Calculated properties

alpha-lithium oxide was studied in DFT (PBEsol), where its mean electronic relative permittivity equals 2.956, its long-wavelength refractive index (mean over directions) equals 1.719 and its birefringence (extraordinary less ordinary index) equals 0.000. Experimentally, it has an electronic permittivity of 2.68 (infrared reflectivity) and a refractive index of 1.64 (at 590 nm).
Within DFT (PBEsol), BaSrTi2O6 (I4mm) is found to have a mean electronic relative permittivity of 6.252 and a long-wavelength refractive index (mean over directions) of 2.501. As measured, Ba0.5Sr0.5TiO3 (alloy, Pm-3m) has an electronic permittivity of 5.43 (298 K, square of refractive index, film deposited at 25% OMR, refractive index squared). As measured, Ba0.5Sr0.5TiO3 (alloy, cubic perovskite, Pm-3m) has a refractive index of 2.19 (at 850 nm, 298 K, average over 800-900 nm, polycrystalline PLD film on quartz, transmittance).
Within DFT (PBE), α-quartz germanium dioxide (P3221) is found to have a mean electronic relative permittivity of 3.125, a long-wavelength refractive index (mean over directions) of 1.768 and a birefringence (extraordinary less ordinary index) of 0.031. Measurements on it find a refractive index of 1.735 (quartz) and a size of the birefringence of 0.04 (hexagonal). Measurements on GeO2 (P42/mnm) find an electronic permittivity of 4.4 (along c).
CdMg3S2Se2 (Cmm2) was studied in DFT (PBEsol), where its mean electronic relative permittivity equals 4.942 and its long-wavelength refractive index (mean over directions) equals 2.223.
BaCaN2Zn (Cmcm) was studied in r2SCAN meta-GGA (remark: doubtful), where its mean electronic relative permittivity equals 6.114 and its long-wavelength refractive index (mean over directions) equals 2.473.
Within DFT-LDA, cubic strontium titanate is found to have a mean electronic relative permittivity of 6.369, a long-wavelength refractive index (mean over directions) of 2.524 and a birefringence (extraordinary less ordinary index) of 0.000. When it is measured, the electronic permittivity is 5.2 (perovskite) and the refractive index is 2.38 (cubic perovskite, at 633 nm, 298 K). When SrTiO3 (phase not stated) is measured, the size of the birefringence is 0.001 (single crystal, 99% 18O-substituted, ferroelectric, approximate low-temperature maximum, zero field, rotating analyzer).
AlGa2InO6 (R3) was studied in DFT (PBEsol), where its mean electronic relative permittivity equals 4.247, its long-wavelength refractive index (mean over directions) equals 2.061 and its birefringence (extraordinary less ordinary index) equals -0.054.
ilmenite-type lithium tantalate was studied in DFT (PBE), where its mean electronic relative permittivity equals 4.124, its long-wavelength refractive index (mean over directions) equals 2.031 and its birefringence (extraordinary less ordinary index) equals -0.364. In the lab, LiTaO3 (R3c) shows an electronic permittivity of 4.75 (single crystal, at 500 nm, along c, square of index near 500 nm, not long-wavelength limit), a refractive index of 2.18 and a size of the birefringence of 0.006 (single crystal, at 589 nm).
Within PBE+D3(BJ), Be2BrCl3 (Cm) is found to have a mean electronic relative permittivity of 2.752 and a long-wavelength refractive index (mean over directions) of 1.659.
HfO8SnZn4 (F-43m) was studied in DFT (PBEsol) (remark: doubtful), where its mean electronic relative permittivity equals 5.067 and its long-wavelength refractive index (mean over directions) equals 2.251.
Within DFT (PBE), LaScSi2O7 (C2) is found to have a mean electronic relative permittivity of 3.531 and a long-wavelength refractive index (mean over directions) of 1.879.
Br6MgPb2 (P-31m) was studied in DFT (PBEsol), where its mean electronic relative permittivity equals 5.003 and its long-wavelength refractive index (mean over directions) equals 2.237.
Within DFT (PBEsol), Na2MgS2 (P-4m2) is found to have a mean electronic relative permittivity of 3.481, a long-wavelength refractive index (mean over directions) of 1.866 and a birefringence (extraordinary less ordinary index) of -0.099.
CdMgO4Zn2 (Pm) was studied in DFT (PBE) (remark: doubtful), where its mean electronic relative permittivity equals 5.247.
CsH6KO6Sn (R3) was studied in DFT (PBE), where its mean electronic relative permittivity equals 2.744, its long-wavelength refractive index (mean over directions) equals 1.657 and its birefringence (extraordinary less ordinary index) equals 0.027.
Within PBE+D3(BJ), Br2NbS2 (C2/m) is found to have a mean electronic relative permittivity of 5.996 and a long-wavelength refractive index (mean over directions) of 2.449.
SnGeS2Se2 (C2) was studied in DFT (PBEsol), where its mean electronic relative permittivity equals 7.060 and its long-wavelength refractive index (mean over directions) equals 2.657.
Within DFT (PBE), alpha-KHF2 (I4/mcm) is found to have a mean electronic relative permittivity of 1.920, a long-wavelength refractive index (mean over directions) of 1.386 and a birefringence (extraordinary less ordinary index) of -0.025. In experiments on it, the refractive index is 1.342 (single crystal, at 589 nm, along c).
Within DFT (PBEsol), ordered Cs0.5Rb0.5F (P4/mmm) is found to have a mean electronic relative permittivity of 2.290, a long-wavelength refractive index (mean over directions) of 1.513 and a birefringence (extraordinary less ordinary index) of -0.002.
Within DFT (PBE), cubic perovskite barium titanate is found to have a mean electronic relative permittivity of 6.751, a long-wavelength refractive index (mean over directions) of 2.598 and a birefringence (extraordinary less ordinary index) of 0.000. Experimentally, it has a refractive index of 2.4 (cubic perovskite, single crystal). Experimentally, BaTiO3 (P4mm) has an electronic permittivity of 5.8 (square of refractive index). Experimentally, BaTiO3 (tetragonal, P4mm) has a size of the birefringence of 0.055 (single crystal, at 589 nm, 298 K).
Within DFT (PBE), Al4PSbAs2 (Cm) (remark: doubtful) is found to have a mean electronic relative permittivity of 9.991 and a long-wavelength refractive index (mean over directions) of 3.161.
ordered In0.6Al0.4P (I-4m2) was studied in DFT (PBEsol) (remark: doubtful), where its mean electronic relative permittivity equals 9.881 and its long-wavelength refractive index (mean over directions) equals 3.143.
Ge3Si3N8 (Pm) was studied in DFT (PBEsol), where its mean electronic relative permittivity equals 4.709 and its long-wavelength refractive index (mean over directions) equals 2.170.
Within DFT (PBEsol), Hf2O8SiSn (Pm) is found to have a mean electronic relative permittivity of 4.463 and a long-wavelength refractive index (mean over directions) of 2.113.
Within DFT (PBEsol), AsLiMg (F-43m) (remark: doubtful) is found to have a mean electronic relative permittivity of 7.928 and a long-wavelength refractive index (mean over directions) of 2.816.
MgN6Si3Zn2 (P31m) was studied in r2SCAN+D3(BJ)-ATM, where its mean electronic relative permittivity equals 4.880.
ordered Zr0.5Ti0.5O2 (I41/amd) was studied in DFT (PBE), where its mean electronic relative permittivity equals 5.192.
LaYAl2O6 (R32) was studied in DFT (PBE), where its mean electronic relative permittivity equals 4.462, its long-wavelength refractive index (mean over directions) equals 2.112 and its birefringence (extraordinary less ordinary index) equals -0.037.
Mg3TeO6 (R-3) was studied in DFT (PBEsol), where its mean electronic relative permittivity equals 3.339, its long-wavelength refractive index (mean over directions) equals 1.827 and its birefringence (extraordinary less ordinary index) equals -0.019.
LiAlTe2 (I-42d) was studied in DFT (PBEsol), where its mean electronic relative permittivity equals 6.302, its long-wavelength refractive index (mean over directions) equals 2.510 and its birefringence (extraordinary less ordinary index) equals 0.066.
Within DFT (PBEsol), H2Li8NP (I-4) is found to have a mean electronic relative permittivity of 6.100 and a long-wavelength refractive index (mean over directions) of 2.470.
spinel magnesium indium oxide (Fd-3m) was studied in DFT (PBE), where its mean electronic relative permittivity equals 4.007, its long-wavelength refractive index (mean over directions) equals 2.002 and its birefringence (extraordinary less ordinary index) equals 0.000.